Calculated properties

fluorite-type SrCl2 in Fm-3m by LDA → volume 26.2 A^3/atom [observed: volume = 28.30 Å³/atom (diffraction)]
L12 Pt3Sn, at 12 GPa by LDA → volume 15.0 A^3/atom [observed: Pt3Sn (Pm-3m) at ambient pressure: volume = 16.00 Å³/atom (diffraction)]
GaSb, at 2 GPa by r2SCAN+D4 → calculated E_g^dir 0.752 eV [observed: GaSb (zincblende, F-43m) at ambient pressure: band gap = 0.73 eV (300 K)]
CaAl2Si2-type BaMg2As2 in P-3m1 by GW (G0W0 from PBEsol) → calculated band-gap energy 1.65 eV
InAl2PAs2 in P3m1, -0.75% uniaxial strain along [1-100] by GGA-PBEsol → strain energy per atom 0.409 meV per atom, uniaxial normal stress (compression negative) -0.720 GPa
NaCl-type LuS, +1.5% biaxial strain in the (001) plane by r²SCAN → phonon-limited basal-plane resistivity at 300 K 41.57 uOhm cm, phonon-limited electrical resistivity ρ_c at 300 K 33.18 uOhm cm, e-ph coupling constant 1.192, electron mean free path (EMFP) at 300 K 2.592 nm
TiAgAl in I4mm, on the lattice of TiCuAl by GGA-PBE → D(E) averaged from about 0.2 eV below to about 0.2 eV above E_F 0.539 states/eV per atom, average band velocity magnitude at E_F 3.751 10⁵ m/s
zinc-blende InP in F-43m, -2.4% uniaxial strain along [110] by GGA-PBE → conduction-band effective mass 0.04 m_e [observed: unstrained InP (F-43m): electron mass = 0.075 m_e (band edge)]
CSi3 in R3m by PET-MAD-S 1.6 (machine-learned potential) → formation energy per atom 0.27 eV per atom
hexagonal diamond Si in P63/mmc, +0.8% uniaxial strain along [11-20] by rSCAN → strain energy per atom 0.720 meV per atom, uniaxial normal stress (compression negative) 1.437 GPa
CdAs2 in I4122, -2.4% biaxial strain in the (001) plane by PBE+D3 → volume 24.7 A^3/atom
Heusler HfAu2In by PET-OMAD-S (machine-learned potential) → volume 18.7 A^3/atom [observed: volume = 17.28 Å³/atom (diffraction)]